First-principles data

When Lu2PbCl2 in R-3m is calculated with r2SCAN+D3(BJ), the average DOS within approximately ±0.2 eV of the Fermi level is 0.117 states/eV per atom.
We ran AM05 on SnLi3 in Fm-3m (at 3 GPa) and found that its softest optical mode frequency at q = 0 (negative if unstable) is 256.0 cm⁻¹.
When Zn4MgSe2Te3 in R3m is calculated with RS-DDH+SOC, the calculated bandgap energy is 1.44 eV.
We ran DFT (r2SCAN) on Fe2MgO3 in C2/m (at 4.5 GPa) (remark: not the ground state) and found that its a is 5.083 Å, its b lattice parameter is 9.046 Å, its cell parameter along the c axis is 2.934 Å, its density is 5.393 g/cm3, its mean NN distance is 2.088 Å and its minimum distance from Fe to its nearest neighbors is 2.118 Å.
We ran hybrid DFT (HSE06) on MgSbSe2Br in C2/m and found that its cell volume per atom is 26.9 Å³ per atom.
We ran PET-OMAD-S (machine-learned potential) on Sn2Se3S in Fmm2 (remark: without LO-TO splitting) and found that its maximum zone-center phonon frequency (no LO-TO splitting) is 335 cm⁻¹.
We ran AM05+SOC on Heusler NbRu2Ga in Fm-3m and found that its formation enthalpy is -0.51 eV per atom.
We ran MS0 on RuWVTa in P4mm (uniaxial strain ε = -4.5% along [110]) and found that its average DOS within approximately ±0.2 eV of the Fermi level is 0.407 states/eV per atom, its average band velocity magnitude at EF is 3.791 10⁵ m/s, its E_strain is 29.80 meV per atom and its uniaxial normal stress (compression negative) is -13.76 GPa.
When InS (indium(II) sulfide) in Pnnm (biaxial ε∥ = -0.8%, (001) plane) is calculated with DFT (r2SCAN), the calculated minimum vertical band gap is 2.132 eV. Experiment gives unstrained InS (orthorhombic, Pnnm) a smallest direct gap of 2.58 eV (single crystal, 10 K, optical absorption).
When AuKO in I4/mmm is calculated with hybrid DFT (HSE06), the density is 6.266 g/cm3, the mean NN distance is 2.264 Å, the a is 9.820 Å, the cell parameter along the c axis is 5.541 Å and the average of the 2 shortest interatomic distances from the Au site is 2.026 Å.
We ran r2SCAN+D3(BJ)-ATM on InZnScLu in I4/mmm and found that its cell volume per atom is 21.2 Å³ per atom.
When CuAgGa2Br8 in C2 (at 3 GPa) is calculated with BLYP, the calculated minimum vertical band gap is 1.873 eV.
When GaCoBa2 in R3m is calculated with DFT (r2SCAN), the density is 4.703 g/cm3, the mean NN distance is 2.894 Å, the a is 4.290 Å, the cell parameter along the c axis is 26.80 Å and the average of the 3 shortest interatomic distances from the Co site is 2.477 Å.
When BeLiAs in P63/mmc is calculated with DFT (r2SCAN), the density is 3.238 g/cm3, the mean NN distance is 2.409 Å, the a is 3.757 Å, the cell parameter along the c axis is 7.623 Å and the average of the 3 shortest interatomic distances from the As site is 2.169 Å. Experimentally, BeLiAs (ZrSiS type, P4/nmm) has a density of 3.41 g/cm³ (single crystal).
We ran DFT-PBEsol on Zn2CdMgO4 in R3m and found that its Debye temperature from elastic constants is 344.2 K.
When PtV3N in Pm-3m is calculated with vdW-DF3-opt2 (remark: without LO-TO splitting), the maximum zone-center phonon frequency (no LO-TO splitting) is 717 cm⁻¹.
When CuAu-type copper indium ditelluride is calculated with PET-MAD-S 1.6 (machine-learned potential), the formation enthalpy is -0.37 eV per atom. In experiments on CuInTe2 (I-42d), the formation enthalpy is -107.1 kJ/mol.
When Hg2Mg2SSe3 in P3m1 is calculated with DFT-PBEsol, the cell volume per atom is 26.7 Å³ per atom.
We ran CAM-B3LYP on CsRbAuBi in Ama2 (on the lattice of CsKAuBi) and found that its calculated bandgap energy is 3.75 eV.
When GaAl4N5 in I4/m is calculated with WC, the hole effective mass (harmonic mean over directions) is 0.634 m₀.
We ran optB88-vdW on In4GaP4Bi in Imm2 and found that its cell volume per atom is 27.5 Å³ per atom.
We ran DFT-PBEsol on GaBiO3 in Cm and found that its hole effective mass (harmonic mean over directions) is 0.831 m₀.
When MnAu5 in Cmmm is calculated with hybrid DFT (HSE06), the cell volume per atom is 17.4 Å³ per atom.
When YSc6N7 in I4/mmm is calculated with N12, the cell volume per atom is 11.5 Å³ per atom.
We ran PET-OMAD-S (machine-learned potential) on Ge3SeTe2 in Immm and found that its formation enthalpy is -0.13 eV per atom.
When HfMo2O8 (hafnium molybdate) in P-3m1 (biaxial ε∥ = -3.6%, (0001) plane) is calculated with rVV10 (remark: without LO-TO splitting), the maximum zone-center phonon frequency (no LO-TO splitting) is 1015 cm⁻¹.
When YLiSTe in R-3m is calculated with DFT-PBEsol, the softest optical mode frequency at q = 0 (negative if unstable) is 57.99 cm⁻¹, the mean high-frequency relative permittivity is 7.043, the long-wavelength index of refraction (isotropic average) is 2.654 and the refractive index difference ne − no is -0.040.
We ran HLE17 on InNi3 in P63/mmc and found that its average DOS within approximately ±0.2 eV of the Fermi level is 1.120 states/eV per atom, its spin polarisation near the Fermi level is -23.38 % and its maximum local spin moment is 0.056 Bohr magnetons.
We ran MACE-MPA-0 (machine-learned potential) on Hf2PbSrS4O2 in Imm2 and found that its cell volume per atom is 20.5 Å³ per atom.
When CuFr2Br5 in P4/mmm is calculated with hybrid DFT (HSE06) (remark: doubtful: it relaxed to a cell whose proportions differ from the given one's by over 8%), the calculated minimum vertical band gap is 0.507 eV, the polycrystalline shear modulus in the Voigt-Reuss-Hill approximation is 4.00 GPa, the VRH-averaged elastic modulus E is 10.39 GPa, the single-crystal elastic constant C11 is 19.73 GPa, the single-crystal elastic constant C12 is 1.95 GPa and the single-crystal elastic constant C13 is 3.95 GPa.
When CdBaOPo in P63mc is calculated with DFT-PBEsol, the softest optical mode frequency at q = 0 (negative if unstable) is 29.29 cm⁻¹.
We ran DFT-PBEsol on CuAg2W in P4/mmm and found that its single-crystal elastic constant C44 is 84.28 GPa, its Drude plasma frequency for light polarized along c is 4.341 eV, its direction-averaged resistivity scaling figure of merit (ρ0λ) is 9.519 10⁻¹⁶ Ω m², its ρ0λ within the basal plane is 8.004 10⁻¹⁶ Ω m², its ρλ product along [001] is 15.31 10⁻¹⁶ Ω m² and its ν (Hill average) is 0.359.